Calculated properties

r2SCAN predicts that B2 NiAl has a V/N of 12 Å3/atom. As measured, it has a volume of 11.96 Å³/atom (diffraction). r2SCAN, of the electrons alone, at long wavelengths gives La1 O3 Sc1 (R3c, No. 161) an index of refraction of 2.157 and a double refraction of 0.091. When La1 O3 Sc1 (Pnma) is measured, the refractive index is 2.11 (film, ellipsometry at 400 nm). HSE06 predicts that Br6 Cu6 S10 W5 (Cm, No. 8) has a calculated direct band gap of 2.34 eV. r2SCAN, of the electrons alone, at long wavelengths predicts that 3R delafossite YCuO2 has an index of refraction of 2.150 and a double refraction of 0.157. PBEsol gives Bi1 O8 Sm1 V2 (I-4m2, No. 119) (remark: 4f moments left out) a net magnetization of 0.0 μ_B/atom. r2SCAN+rVV10 gives F6 K2 Ti1 (P-3m1, No. 164) a V/N of 14 Å3/atom. Experiment gives it a volume of 14.63 Å³/atom (diffraction). evGW0 gives Ge1 Te1 (P63mc, No. 186) a calculated E_gap of 1.6 eV. Measurements on Ge1 Te1 (R3m) find an optical gap of 0.8 eV (crystalline, approximate absorption edge, probably Burstein-shifted above the true gap). r2SCAN gives As3 Lu2 O12 Rb3 (C2, No. 5) a decomposition energy ΔEd (compound minus competing phases) of 30 meV/atom. r2SCAN+rVV10 gives Ca1 H4 Rb2 (I4/mmm, No. 139) a density of 2.45 g cm⁻³, a decomposition energy ΔEd (compound minus competing phases) of 7 meV/atom and an E_coh of 2.34 eV atom⁻¹. r2SCAN+rVV10, averaged at 300 K predicts that Ba1 Li1 P1 (P213, No. 198) has an average hole effective mass of 1.23 m0. r2SCAN predicts that Cd1 Rb1 Se3 Y1 (Cmcm, No. 63) has a calculated Kane parameter Ep for the transition across the lowest direct bandgap of 1.61 eV. HSE06 gives Cs1 Cu1 S1 (Cmcm, No. 63) a V/N of 35 Å3/atom. r2SCAN predicts that Al1 O4 V1 (P-1, No. 2) has a heat of formation of -2.9 eV atom⁻¹. optB86b-vdW predicts that SrMgH2F2 (Cmc21) has a density of 3.21 g cm⁻³ and a decomposition energy ΔEd (compound minus competing phases) of 25 meV/atom. PBEsol predicts that Hf2 Pb1 (I4/mmm, No. 139) has a current spin polarization P (majority minus minority) of 0.0 % and a difference between the maximum and minimum plasma frequencies of 1.80 eV. r2SCAN predicts that ScRhPtZn (F-43m) has a phonon-limited resistivity at 300 K along the most conductive direction (r2SCAN) of 14.08 μΩ cm, a maximum-to-minimum directional resistivity ratio from the r²SCAN functional of 1, a phonon-limited resistivity at 77 K from the Ziman formula (r2SCAN) of 2.38 μΩ cm, a phonon-limited temperature coefficient of resistivity α (r2SCAN, 300 K) of 0.359 % per K, an electron momentum relaxation time at 300 K (Drude model) of 21.4 fs and a Drude plasma frequency calculated with r2SCAN of 4.03 eV.